Simulation summary

Task: estimate the DFT-PBE result for ScGaO3 (space group Cm) (-0.8% biaxial strain in the (010) plane).
Answer: strain-induced change in total energy 1.453 meV per atom and ⟨σ∥⟩ (tension positive) -2.524 GPa

Task: estimate the RPBE result for VMoN2 (space group P-6m2).
Answer: cell volume per atom 10 Å³/atom

Q: What does PET-OMat-S (machine-learned potential) give for Pb2 Se3 Sn2 Te1 (space group Pmmm, #47)?
A: The lowest optical phonon frequency at Γ (imaginary shown as negative) is -73.81 cm-1.

Q: What does DFT-PBE give for Al1 As4 In5 P2 (space group Pm, #6) (-2.4% biaxial strain in the (001) plane)?
A: The maximum first-shell bond length around arsenic is 2.661 Å and the perpendicular strain ε⊥ along the (001) normal is 1.280 %.

Q: What does LAK give for HgZnSTe (space group P3m1)?
A: The theoretical band gap Eg is 0.0 eV.

Task: estimate the DFT (LDA) result for nickel chloride (NiCl2) (space group Fm-3m, #225) (at 3 GPa).
Answer: Fermi-surface average of vF 1.858 10⁵ m/s and max. atomic spin moment ms 1.355 μ_B
In experiments on NiCl2 (R-3m) at ambient pressure, the ordered moment is 2.11 μB (for Ni).

Q: What does GFN1-xTB (tight binding) give for Bi3 Br1 Se4 (space group C2/m, #12) (+1.6% uniaxial strain along [010])?
A: The strain-induced change in total energy is 1.233 meV per atom and the applied uniaxial stress (σ > 0 for tension) is 0.969 GPa.

Task: estimate the DFT-PBE result for Ge1 Hf1 O8 Sn1 Zr1 (space group I-4, #82).
Answer: cell volume per atom 11 Å³/atom

Q: What does SevenNet-l3i5 (machine-learned potential) give for rock-salt SnSe (space group Fm-3m) (+0.8% biaxial strain in the (001) plane)?
A: The cell volume per atom is 28 Å³/atom.
In experiments on unstrained SnSe (Fm-3m), the volume is 27.27 Å³/atom (diffraction).

Task: estimate the DFT-PBEsol result for lead metasilicate (PbSiO3) (space group Pm-3m, #221) (remark: without LO-TO splitting).
Answer: highest Γ-point phonon frequency 557 cm-1

Task: estimate the DFT-PBE result for GaBP2 (space group R3m) (-2% biaxial strain in the (0001) plane).
Answer: lowest optical phonon frequency at Γ (imaginary shown as negative) 125.9 cm-1

Task: estimate the PET-OMat-S (machine-learned potential) result for FeGa2S4 (space group P-42m) (remark: not the ground state).
Answer: formation energy per atom -0.5 eV atom⁻¹

Task: estimate the optB86b-vdW result for Co3 Ge1 Si2 Ti3 (space group P-62m, #189) (-1.6% biaxial strain in the (0001) plane).
Answer: theoretical band gap Eg 0.0 eV

Q: What does PET-MAD-S 1.6 (machine-learned potential) give for Al2 As1 P1 (space group P-4m2, #115) (+3.6% shear strain between [100] and [001]) (remark: without LO-TO splitting)?
A: The highest Γ-point phonon frequency is 414 cm-1.

Task: estimate the DFT (r2SCAN) result for Ba2TiMnO6 (space group Fm-3m) (remark: not the ground state).
Answer: max. atomic spin moment ms 2.737 μ_B

Q: What does CHGNet 0.3.0 (machine-learned potential) give for NiVAs2 (space group Pmn21) (-0.8% uniaxial strain along [100])?
A: The strain-induced change in total energy is 0.102 meV per atom and the applied uniaxial stress (σ > 0 for tension) is -0.165 GPa.

Q: What does WC give for Cd1 H4 Pb1 (space group P4/mmm, #123) (at 4 GPa)?
A: The near-Fermi-level density of states (DOS, window half-width ≈ 0.2 eV) is 0.112 states/eV per atom.

Q: What does DFT-PBEsol give for Ba2 Cu2 La1 O7 Tl1 (space group Pmm2, #25) (+1% uniaxial strain along [001])?
A: The theoretical band gap Eg is 0.0 eV.

Q: What does SevenNet-0 (machine-learned potential) give for N5 Nb4 Ta1 (space group R-3m, #166)?
A: The Hill shear modulus is 42.51 GPa, the modulus of elasticity (Hill average) is 120.2 GPa, the C11 is 300.3 GPa, the C12 is 190.5 GPa, the C13 is 212.9 GPa and the C33 is 247.6 GPa.

Q: What does DFT-PBEsol give for C6 Mo3 Nb1 W2 (space group P3m1, #156)?
A: The near-Fermi-level density of states (DOS, window half-width ≈ 0.4 eV) is 0.283 states/eV per atom.

Task: estimate the DFT-PBEsol result for Au1 Cu1 In8 (space group C222, #21).
Answer: cell volume per atom 24 Å³/atom

Q: What does PET-OMat-S (machine-learned potential) give for beta-MnNi (+1.2% biaxial strain in the (110) plane) (remark: not the ground state)?
A: The cell volume per atom is 13 Å³/atom.
Experimentally, unstrained MnNi (Pm-3m) has a volume of 13.23 Å³/atom (diffraction).

Task: estimate the PET-OMAD-S (machine-learned potential) result for Ge11 Si1 (space group P3m1, #156).
Answer: Hill shear modulus 43.17 GPa, modulus of elasticity (Hill average) 106.8 GPa, C11 130.2 GPa, C12 42.16 GPa, C13 30.97 GPa and C33 139.1 GPa

Q: What does PBE0@PBE give for potassium arsenite (KAsO2) (space group Pbcm, #57) (+1% biaxial strain in the (100) plane)?
A: The theoretical band gap Eg is 5.8 eV.